DFT (PBEsol) run on Mn5Al3 (Im-3m, No. 229) (remark: without LO-TO splitting) finished: highest zone-center phonon frequency = 416 cm⁻¹
PET-MAD-S 1.6 (machine-learned potential) run on MgZn4Se4Te (Imm2, No. 44) (remark: without LO-TO splitting) finished: highest zone-center phonon frequency = 329 cm⁻¹
PET-OMAD-S (machine-learned potential) run on Nb2O5 (C2/m, No. 12) (remark: doubtful: a label or description may not fit the structure that was computed; without LO-TO splitting) finished: highest zone-center phonon frequency = 939 cm⁻¹ [measured: highest zone-centre phonon = 995 cm⁻¹ (N, 298 K)]
PET-MAD-S 1.6 (machine-learned potential) run on Ta3Te4 (P6_3/m, No. 176) (remark: without LO-TO splitting) finished: highest zone-center phonon frequency = 213 cm⁻¹
hybrid DFT (HSE06) run on Zn5STe4 (R3m, No. 160), +1.12% shear strain between [11-20] and [0001] (remark: without LO-TO splitting) finished: highest zone-center phonon frequency = 305 cm⁻¹
MACE-MPA-0 (machine-learned potential) run on Hf3Rh6Zn2Ga (Immm) (remark: without LO-TO splitting) finished: highest zone-center phonon frequency = 202 cm⁻¹
PET-OMat-S (machine-learned potential) run on Ti2NiAg (Fm-3m, No. 225) (remark: without LO-TO splitting) finished: highest zone-center phonon frequency = 212 cm⁻¹
r2SCAN+rVV10 run on GeSc2Te4 (R3m, No. 160) (remark: without LO-TO splitting) finished: highest zone-center phonon frequency = 251 cm⁻¹
MACE-MPA-0 (machine-learned potential) run on Al4NPAs2 (Pm, No. 6), on the lattice of Ga4NPAs2 (remark: without LO-TO splitting) finished: highest zone-center phonon frequency = 562 cm⁻¹
DFT (PBEsol) run on KNaZn2P2 (P4mm, No. 99) (remark: without LO-TO splitting) finished: highest zone-center phonon frequency = 290 cm⁻¹
DFT (r2SCAN) run on CdHgTe2 (Pmn2_1, No. 31), at 1 GPa (remark: without LO-TO splitting) finished: highest zone-center phonon frequency = 153 cm⁻¹
DFT (PBEsol) run on wurtzite GaP (P6_3mc, No. 186), +1.5% biaxial strain in the (11-20) plane (remark: without LO-TO splitting) finished: highest zone-center phonon frequency = 352 cm⁻¹ [measured: unstrained GaP (zinc blende, F-43m): highest zone-centre phonon = 367.3 cm⁻¹ (300 K, Raman scattering)]